CaC₂ in No. 136
functional: r2SCAN+rVV10
calculated bandgap energy: 2.18 eV

CsInBr₃ in No. 225, on the lattice of CsInCl3
functional: HSE06
remark: doubtful: the result may owe much to the strain of another method's geometry
calculated bandgap energy: 0.00 eV

AgAlSe2 in P3m1, +1.5% uniaxial strain along [1-100]
functional: GW (G0W0 from HSE06)
calculated bandgap energy: 2.21 eV
expt.: unstrained AgAlSe2 (I-42d): band gap 2.55 eV

W₃Te in No. 223
functional: HSEsol+SOC
calculated bandgap energy: 0.00 eV

wurtzite BeTe, +1.5% biaxial strain in the (11-20) plane, other dimensions held
functional: evGW0@r2SCAN
calculated bandgap energy: 3.33 eV
expt.: unstrained BeTe (zinc blende, F-43m): band gap 2.8 eV (300 K, indirect, optical reflection)

FeNi₅Ga₂ in No. 139
functional: LDA
calculated bandgap energy: 0.00 eV

Cd₂GeSiAs₂P₂ in No. 5
functional: PBE0
calculated bandgap energy: 2.19 eV

BN in No. 42, +1.5% shear strain between [100] and [010]
functional: evGW0@r2SCAN
calculated bandgap energy: 5.33 eV
expt.: unstrained BN (phase not stated): band gap 6.4 eV (300 K, indirect)

MgHgS₂ in No. 141
functional: HSE06
calculated bandgap energy: 0.00 eV

GaAsSSe3 in P1, on the lattice of GaPSSe3
functional: DSH
calculated bandgap energy: 2.11 eV

Be₂Al₂Si₂P₅N in No. 1
functional: M08-HX
calculated bandgap energy: 3.95 eV

Cd₄Zn₂SSe₅ in No. 156
functional: PBE0+SOC
calculated bandgap energy: 2.16 eV